Calculated properties

1. Au5HgSbO6 in P-31c, No. 163: PBE+D3 (remark: doubtful: it includes the strain energy of another functional's geometry) formation energy -0.31 eV per atom
2. Sn2Pb3Si3 in Pm, No. 6: PBE (remark: doubtful: it relaxed to a cell whose proportions differ from the given one's by over 8%) volume 31.6 Å³ per atom
3. Ga4TeSeS2 in P3m1: rVV10 volume 25.4 Å³ per atom
4. Ni3Pt in Pm-3m, No. 221, constrained to the Ni3Fe lattice: PW91 (remark: doubtful) mean Fermi velocity 2.683 10⁵ m/s
5. K4PbTe3 in I4/mcm, No. 140: PBEsol formation energy -0.76 eV per atom
6. WRe in Cmmm, No. 65, ε_biax = +2% in the (100) plane, all other strains zero: SevenNet-l3i5 (machine-learned potential) energy relative to the unstrained cell 25.71 meV/atom, mean in-plane stress, positive in tension 12.55 GPa
7. NaMnO2 in C2/m, on the lattice of NaNiO2: PBEsol largest spin moment on one atom 3.578 μB; vs measured: unstrained NaMnO2 (C2/m): ordered moment 2.92 μB (for Mn, neutron powder diffraction)
8. EuMn2C2 in Fddd, No. 70: PBE+U volume 12.2 Å³ per atom
9. ordered KTa0.5Nb0.5O3 in P4/mmm, No. 123, +2.4% [001] uniaxial strain: PBE (remark: without LO-TO splitting) highest zone-center phonon 699 cm⁻¹
10. diaspore-type HScO2: PBEsol (remark: doubtful) electron effective mass 2.08 electron masses
11. ordered PtGe0.5Si0.5 in Pmn2_1, No. 31: PBE volume 16.1 Å³ per atom
12. cubic LaAlO3 in Pm-3m, No. 221, [001]–[110] shear strain: +3.38%: PET-MAD-S 1.6 (machine-learned potential) (remark: without LO-TO splitting) highest zone-center phonon 665 cm⁻¹
13. Zn2AsI in R3m, No. 160: PBEsol elastic constant C33 31.78 GPa, elastic constant C44 4.85 GPa
14. Fe8CuNi3 in P-3m1, No. 164: AM05 density of states within about 0.4 eV of the Fermi level 1.124 states/eV per atom, spin polarisation near the Fermi level -31.43 %, largest spin moment on one atom 2.464 μB
15. Cs2ZrBr3I3 in R3m, No. 160, +2% (0001) biaxial strain: r2SCAN lattice constant a 8.327 Å, lattice constant c 19.45 Å, density 4.170 g/cm³, mean distance to the nearest neighbour 3.024 Å, shortest distance from I to its first shell of neighbours 2.898 Å, longest distance from I to its first shell of neighbours 2.898 Å
16. Zr3Sn3N8 in R-3m, No. 166: PET-OMat-S (machine-learned potential) volume 13.8 Å³ per atom
17. ordered LiTa0.5Nb0.5O3 in R3, No. 146, ε_biax = +4.5% in the (0001) plane, all other strains zero: PBE energy relative to the unstrained cell 41.98 meV/atom, mean in-plane stress, positive in tension 11.79 GPa
18. ZnSn3O4 in P4mm: LDA computed smallest direct gap 1.627 eV
19. ordered W0.25Mo0.75SSe in P3m1, No. 156: r2SCAN+D3(BJ) electron effective mass 0.59 electron masses
20. β-InSe in P6_3/mmc, No. 194, pressurized to 2 GPa: PBE+D3(BJ) lowest optical phonon at the zone centre (negative if imaginary) 23.75 cm⁻¹
21. ZrTiGe2 in Pmn21: PBE density 6.699 g/cm³, mean distance to the nearest neighbour 2.655 Å, lattice constant a 3.857 Å, lattice constant b 6.897 Å, lattice constant c 5.299 Å, mean distance from the Ge site to its 9 nearest neighbours 2.744 Å
22. Ti2WMoC4 in C2/m, +2% biaxial strain in the (001) plane: PBE density of states within about 0.2 eV of the Fermi level 0.341 states/eV per atom, energy relative to the unstrained cell 16.07 meV/atom, mean in-plane stress, positive in tension 12.23 GPa
23. ordered Mg0.75Hg0.25O in P2/m, No. 10: HSE06 computed band gap 1.38 eV
24. Hf3Nb3Al2C4 in P3m1: SevenNet-l3i5 (machine-learned potential) volume 14.5 Å³ per atom
25. Mg2HfGeO6 in R3: MACE-MPA-0 (machine-learned potential) (remark: without LO-TO splitting) highest zone-center phonon 666 cm⁻¹
26. MnCuAlSn in P4mm, No. 99, +2.4% (001) biaxial strain: PBE density of states within about 0.4 eV of the Fermi level 0.628 states/eV per atom, largest spin moment on one atom 2.537 μB
27. LuIn3 in Pm-3m, No. 221: PBE+D3(BJ) computed band gap 0.00 eV; vs measured: band gap 0 eV (AuCu3 type, a metal, no gap)
28. ordered GaSe0.625S0.375 in P3m1, No. 156, +0.5% (0001) biaxial strain: r2SCAN+D3(BJ) computed smallest direct gap 1.480 eV
29. WSSe in Pm, No. 6, -3.6% (001) biaxial strain: PBE+D3(BJ) longest distance from S to its first shell of neighbours 2.396 Å, strain normal to the (001) plane 1.360 %
30. YAl5N6 in P-3m1, No. 164: PET-OMAD-S (machine-learned potential) formation energy -1.31 eV per atom
31. InAsO4 in Cmcm, No. 63: SevenNet-0 (machine-learned potential) shear modulus (Hill average) 35.05 GPa, Young's modulus (Hill average) 89.45 GPa, Poisson's ratio (Hill average) 0.276, longitudinal speed of sound in a polycrystal 4.716 km/s, transverse speed of sound in a polycrystal 2.623 km/s, elastic Debye temperature 362.7 K
32. ordered Ge0.75Si0.25 in P6_3mc, No. 186: PBEsol volume 22.2 Å³ per atom